{"compound": "CGe2Si2", "space_group": "Cm, No. 8", "method": "HSE06", "mean atomic volume [Å³/atom]": 16.7}
{"compound": "AsB3PSb", "space_group": "Cm, No. 8", "system": "uniaxial [100] strain of +1.6%", "method": "PET-OMAD-S (machine-learned potential)", "mean atomic volume [Å³/atom]": 14.2}
{"compound": "Sn6SiO8", "space_group": "F-43m", "method": "HSE06", "mean atomic volume [Å³/atom]": 18.6, "experimental value": "Sn6SiO8 (P63mc): volume 18.77 Å³/atom (diffraction)"}
{"compound": "1T-PtS2", "space_group": "P-3m1, No. 164", "method": "HSE06+D3", "mean atomic volume [Å³/atom]": 18.6, "experimental value": "volume 18.26 Å³/atom (diffraction)"}
{"compound": "γ-CsI3Pb", "space_group": "Pnma, No. 62", "system": "(001) biaxial strain, ε = +0.5%", "method": "r2SCAN", "mean atomic volume [Å³/atom]": 46.9, "experimental value": "unstrained CsI3Pb (Pnma): volume 47.46 Å³/atom (295 K, diffraction)"}
{"compound": "AgCsSe2Zn", "space_group": "I-4m2, No. 119", "method": "AM05", "mean atomic volume [Å³/atom]": 26.4}
{"compound": "Ag2BaSe4Si", "space_group": "I222, No. 23", "method": "PBEsol", "mean atomic volume [Å³/atom]": 25.3}
{"compound": "2H β-CCuNS", "method": "PET-OMat-S (machine-learned potential)", "mean atomic volume [Å³/atom]": 17.5, "experimental value": "CCuNS (Pbca): volume 16.53 Å³/atom (diffraction)"}
{"compound": "S2TeTi", "space_group": "Pmn2_1, No. 31", "method": "HSE06+D3(BJ)", "mean atomic volume [Å³/atom]": 19.6}
{"compound": "O8PbSi3", "space_group": "P2/m, No. 10", "method": "PET-OMat-S (machine-learned potential)", "mean atomic volume [Å³/atom]": 9.5}
{"compound": "As2Mg2Zn", "space_group": "P3m1, No. 156", "system": "(0001) biaxial strain, ε = -2.25%", "method": "r2SCAN", "mean atomic volume [Å³/atom]": 19.3}
{"compound": "AuCuGeS4Zn", "space_group": "I-4, No. 82", "method": "PET-MAD-S 1.6 (machine-learned potential)", "mean atomic volume [Å³/atom]": 19.8}
{"compound": "NiPd2Ru5", "space_group": "I4/mmm, No. 139", "method": "r2SCAN+rVV10", "mean atomic volume [Å³/atom]": 13.4}
{"compound": "CsGaHP", "space_group": "P3m1, No. 156", "method": "PET-OMat-S (machine-learned potential)", "mean atomic volume [Å³/atom]": 23.9}
{"compound": "GaSc", "space_group": "P2_1/m, No. 11", "method": "r2SCAN+D3(BJ)-ATM", "mean atomic volume [Å³/atom]": 19.7, "experimental value": "GaSc (Cmcm): volume 19.98 Å³/atom (diffraction)"}
{"compound": "AuSbSn", "space_group": "P3m1, No. 156", "system": "pressure: 1.5 GPa", "method": "PBEsol", "mean atomic volume [Å³/atom]": 23.9}